Calculated properties

With vdW-DF2, we obtain for TiPtSe3Te in P3m1 a heat of formation of -0.68 eV per atom.
Calculations on V2RbCsN4 in F-43m (ε = +2% along [110], all other strain components zero) with r2SCAN yield a lowest optical-branch frequency at the BZ center (negative for an imaginary mode) of 68.09 cm^-1.
With PBEsol, we obtain for TiPtAuCu in I-4m2 a mean atomic volume of 14.5 Å3/atom.
Calculations on AlInB2N4 in Pm with vdW-DF-cx (remark: doubtful: it includes the strain energy of another functional's geometry) yield a heat of formation of -0.86 eV per atom.
With r2SCAN, we obtain for Ni3Ge in P6_3/mmc (cell parameters taken from Ni3Sn) an electronic DOS in a window of about ±0.2 eV centered on the Fermi energy of 0.825 states/eV per atom.
Calculations on MgCd2Hg2Se5 in I-4m2 with optB86b-vdW yield a mean atomic volume of 28.8 Å3/atom.
As measured, ZrN (Fm-3m) has a plasma energy of 7.35 eV (film, 295 K, Drude-Lorentz fit to published optical spectra). Calculations on rocksalt ZrN with PBEsol yield an electronic DOS in a window of about ±0.2 eV centered on the Fermi energy of 0.327 states/eV per atom, an average band velocity magnitude at E_F of 10.32 10⁵ m/s, an unscreened plasma energy averaged over polarisation directions of 8.906 eV and a mean ρ_0 × λ over crystal directions of 6.609 10⁻¹⁶ Ω m².
With PBEsol, we obtain for In2Ir2B in Immm (at 4.5 gigapascals) a mean atomic volume of 15.3 Å3/atom.
With PET-OMat-S (machine-learned potential), we obtain for MgPtNiZn in I-4m2 a Hill shear modulus of 53.10 GPa, a Young's modulus (Voigt–Reuss–Hill average) of 140.4 GPa, an elastic stiffness coefficient c11 of 183.5 GPa, an elastic stiffness coefficient c12 of 96.77 GPa, an elastic stiffness coefficient c13 of 116.0 GPa and an elastic stiffness coefficient c33 of 157.9 GPa.
Calculations on Ta2Co3Cu in R-3m with PBEsol yield an elastic stiffness coefficient c33 of 449.4 GPa, an elastic stiffness coefficient c44 of 101.9 GPa, a ν (Hill average) of 0.295, an isotropic aggregate V_P of 5.603 km/s, a v_t (polycrystal) of 3.019 km/s and a Θ_D (elastic) of 433.1 K.
With r2SCAN, we obtain for Cd3Hg2MgS3Te3 in P31m an orientationally averaged effective hole mass (harmonic average) of 0.220 mₑ, a max. Γ phonon freq. (computed cell) of 358.4 cm^-1 and a mixing enthalpy with respect to P3m1 MgCdSTe and P3m1 HgCdSTe of -0.080 meV/atom.
Calculations on MnCN2 in P-6m2 with AM05 yield a mean atomic volume of 11.1 Å3/atom.
With PBEsol+DMFT, we obtain for MnIr8 in I4/mmm a maximum PM-phase persistent d-shell moment of 1.649 μ_B, a largest instantaneous d-electron local moment of 2.624 μ_B and a quasiparticle mass enhancement factor m*/m_b of 1.662.
Calculations on VTlK2Se4 in I-42m (uniaxially strained by +2% along [001]) with AK13 yield a calculated band gap E_g of 1.86 eV.
Calculations on ScLaS2 in R3m with PBEsol yield a lowest optical-branch frequency at the BZ center (negative for an imaginary mode) of 138.5 cm^-1, a phonon-limited basal-plane resistivity at 300 K of 19.95 uOhm cm, a c-axis ρ_e-ph at 300 K of 44.61 uOhm cm, a λ_ep of 0.154 and an electronic mean free path ℓ at 300 K of 13.05 nm.
With PBEsol, we obtain for InAlGa2Sb4 in I-4 an isotropic aggregate V_P of 4.046 km/s, a v_t (polycrystal) of 2.285 km/s and a Θ_D (elastic) of 243.2 K.
With HSE06, we obtain for Au2NaCsF8 in Imm2 a calculated band gap E_g of 4.66 eV.
With HSE06, we obtain for IrNbTaTi in F-43m (under biaxial strain of -1.5% in the (001) plane) an electronic DOS in a window of about ±0.2 eV centered on the Fermi energy of 0.594 states/eV per atom, an average band velocity magnitude at E_F of 4.356 10⁵ m/s, a strain energy per atom of 9.779 meV/atom and a direction-averaged in-plane stress σ_ip (positive for tension) of -6.282 GPa.
With LDA (VWN), we obtain for CuCa2O3 in Immm an electronic DOS in a window of about ±0.2 eV centered on the Fermi energy of 0.119 states/eV per atom.
Calculations on RbKLi2Se2 in P4mm (-3% biaxial strain in the (110) plane) with r2SCAN yield a mean atomic volume of 24.4 Å3/atom.
Calculations on TiSe2I2 in C2/m with DSH yield a calculated band gap E_g of 2.11 eV.
With PET-OMat-S (machine-learned potential), we obtain for ordered GaP0.6Sb0.4 in R3m an elastic stiffness coefficient c44 of 31.41 GPa, a ν (Hill average) of 0.248, a Vickers hardness predicted by an empirical model of 5.273 GPa, an isotropic aggregate V_P of 4.719 km/s, a v_t (polycrystal) of 2.733 km/s and a Θ_D (elastic) of 311.6 K.
With PBEsol, we obtain for Al2AuBaGe in I4mm a lowest optical-branch frequency at the BZ center (negative for an imaginary mode) of 83.17 cm^-1, a phonon-limited basal-plane resistivity at 300 K of 19.91 uOhm cm, a c-axis ρ_e-ph at 300 K of 69.56 uOhm cm, a λ_ep of 0.342 and an electronic mean free path ℓ at 300 K of 9.581 nm.
With LDA, we obtain for NiFe5 in P4/mmm (remark: not the ground state) a magnetization M of 2.06 μB per atom.